Simulation summary

Crystal  Space group  System  Functional  Remark  Result  experiment
La₁₆Au₂₄Al₇At  Cm, No. 8  -  r2SCAN  -  density 10.38 g/cm³; energy above competing phases 29 meV/atom; states at Fermi level 0.59 per eV per atom  -
Sc₇As₃Se  P4/nmm, No. 129  -  r2SCAN  -  density 4.65 g/cm³; energy above competing phases 30 meV/atom; cohesive energy 4.79 eV/atom; states at Fermi level 0.52 per eV per atom  -
Hg₃Ge₂₀Si₃  Pm3̄n, No. 223  -  r2SCAN  -  bulk modulus 68 GPa  -
Rb₁₂Zn₁₇GeS₂₄  C2, No. 5  Li-for-Zn substitution (Li_Zn)  the study of a defect (r2SCAN, against HSE06's band edges, with one trapped carrier's self-interaction removed)  -  dopant's formation energy in mid-gap -0.20 eV  -
CuP₁₅ (copper phosphide)  P2₁/m, No. 11  -  the study of doping limits (r2SCAN+rVV10, against HSE06's band edges)  -  n-type doping limit below the conduction-band bottom 1.18 eV  -
BaGdO₃ (barium gadolinium oxide)  R3̄c, No. 167  -  r2SCAN  -  net magnetic moment 1.20 μB per atom  -
Cr5B3  I4/mcm  (112) surface, no spin  r2SCAN  -  surface energy 3.55 J/m²  -
TiV₂O₆ (titanium vanadium oxide)  P4₂/mnm, No. 136  -  r2SCAN+U  -  overpotential of oxygen evolution 0.66 V; free energy of the step from OH to O 1.53 eV; free energy of adsorbed OH 0.57 eV; distance from 1.6 eV of the free energy of the step from OH to O 0.07 eV  -
Be₃MoN₄ (beryllium molybdenum nitride)  Pmn2₁, No. 31  -  r2SCANh  -  calculated band gap 3.55 eV  -
Ru₃Pt intermetallic  Pmma, No. 51  -  r2SCAN  -  formation energy 0.03 eV per atom  -
Bi₁₂PdTa₃O₂₇F  P1, No. 1  -  HSE06  -  calculated band gap with spin-orbit coupling 1.84 eV; density 9.05 g/cm³; energy above competing phases 49 meV/atom  -
Sr₂Pt₅B₂ (strontium platinum boride)  P4/mmm, No. 123  -  LDA  -  shear modulus 35 GPa; Young's modulus 93 GPa  -
Mg₄NiRh₆As₆ (magnesium nickel rhodium arsenide)  Im3̄m, No. 229  -  r2SCAN  -  largest atomic moment 0.53 μB; magnetisation 0.00 T; size of the spin polarisation at Fermi level 0.00 %; lead of parallel spins over the best other order -8 meV per magnetic atom  -
Zn₄Fe₂O₇ (zinc iron oxide)  C2/m, No. 12  -  r2SCAN+U  -  shear modulus 21 GPa; Young's modulus 54 GPa  -
CaMnC (calcium manganese carbide)  P4/mmm, No. 123  -  r2SCAN  -  shear modulus 56 GPa; Young's modulus 133 GPa  -
chalcopyrite CdSnP₂  -  -  r2SCAN  -  formation energy -0.18 eV per atom  formation enthalpy -0.233 eV/atom
Ba2CaZrH2O4  P4/mbm  -  an estimate of Ce³⁺'s light (r2SCAN+U ΔSCF and a learned potential's force constants)  -  estimated Stokes shift of Ce³⁺ 0.59 eV; estimated width of each of Ce³⁺'s two emission bands at 300 K 394 meV  -
Nb₃Ir₃Pt₂ intermetallic  P4₂/n, No. 86  face: (0 0 1), rich: Pt  r2SCAN  -  surface energy of the lowest termination of (001) at the Pt-rich limit 1.95 J/m²; work function of the lowest termination of (001) at the Pt-rich limit 4.37 eV  -
ZnSc₃N₂ (zinc scandium nitride)  P6₃/mmc, No. 194  -  r2SCAN  -  calculated band gap 0.00 eV  -
ordered In₂Se₁.₅S₁.₅  P3m1, No. 156  -  r2SCAN+rVV10  -  volume 25.7 Å³ per atom  -
TlCuF₃ (thallium copper fluoride)  I4/mcm, No. 140  -  r2SCAN, with faces that a learned potential relaxed and DFT didn't  -  formation energy of a 5 nm particle, from slabs that a learned potential relaxed and DFT didn't -1.857 eV per atom  -
KAc3GeTe3  P21/m  -  HSE06  -  calculated least direct gap 0.46 eV; calculated band gap with spin-orbit coupling 0.36 eV  -
Zr₂CO  Fd3̄m, No. 227  -  r2SCAN  -  shear modulus 126 GPa; Young's modulus 315 GPa  -
HfZrAgH₃ (hafnium zirconium silver hydride)  P4/nmm, No. 129  (001) surface plane  r2SCAN  -  surface energy 1.28 J/m²  -
BaZnGe (barium zinc germanide)  P6̄m2, No. 187  -  r2SCAN  -  bulk modulus 45 GPa  -
MgVP₄O₁₂  C2/c, No. 15  -  r2SCAN+U  -  calculated band gap 2.92 eV  -
GdAg₂₄InAl₆F₄₈  P1, No. 1  -  r2SCAN  -  volume 13.3 Å³ per atom  -
Cr₃Si₅B  Pmmm, No. 47  -  r2SCAN  -  density 5.19 g/cm³; energy above competing phases 20 meV/atom; cohesive energy 4.71 eV/atom; states at Fermi level 0.10 per eV per atom  -
Ba₂RhO₄ (barium rhodium oxide)  I4/mmm, No. 139  -  r2SCAN  the magnetic order is undecided  net magnetic moment 0.16 μB per atom  -
CdGa₂Se₄ (cadmium gallium selenide)  R3, No. 146  -  r2SCAN+rVV10  -  volume 27.1 Å³ per atom  CdGa2Se4 (I-4): volume 25.28 Å³/atom (diffraction)
LiSiB  P-6m2  -  r2SCAN  -  net magnetic moment 0.00 μB per atom  -
Li₈Ca₅MgSi₄N₁₂  P2/m, No. 10  gap: HSE06, wavelength: 589, thickness: 500  r2SCAN with independent particles and HSE06's gap, where absorption reaches 1 per μm  by direct transitions alone, 0.36 eV above the indirect gap  photon energy at which absorption reaches 1 per μm 4.44 eV  -